Q: What does r2SCAN meta-GGA give for B6O (boron suboxide) (R-3m, rhombohedral)?
A: The calculated bandgap energy is 2.1 eV.

Task: estimate the RPA result for AlB2-type chromium diboride (P6/mmm, hexagonal) (r2SCAN-optimized structure).
Answer: formation energy -0.3 eV per atom
Experiment gives it a formation enthalpy of -130 kJ/mol (298 K).

Task: estimate the BLYP result for Ti2Na2As2O (I4/mmm, tetragonal).
Answer: lattice parameter along the a axis 4.122 angstrom and unit-cell parameter c 15.556 angstrom
Experiment gives it a = 4.079, c = 15.316 Å (anti-K2NiF4 type, 280 K, powder neutron diffraction).

Q: What does r2SCAN meta-GGA give for FeOCl (ferric oxychloride) (Pmmn, orthorhombic)?
A: The volume per atom is 17 Å³/atom.
Measurements on it find a volume of 16.47 Å³/atom (diffraction).